Calculated properties

PtMgBaO3 (C2/m, No. 12) by DFT-HSE06 -> volume 14.8 Å³ per atom
SrCaNF (R3m, No. 160) by DFT-HSE06 -> volume 17.9 Å³ per atom
MnP-type ZrTe (Pnma) by r2SCAN+SOC -> volume 24.8 Å³ per atom; vs expt.: volume 24.20 Å³/atom (293 K, diffraction)
ZnCdMgO3 (P3m1, No. 156) by DFT-r2SCAN -> volume 13.3 Å³ per atom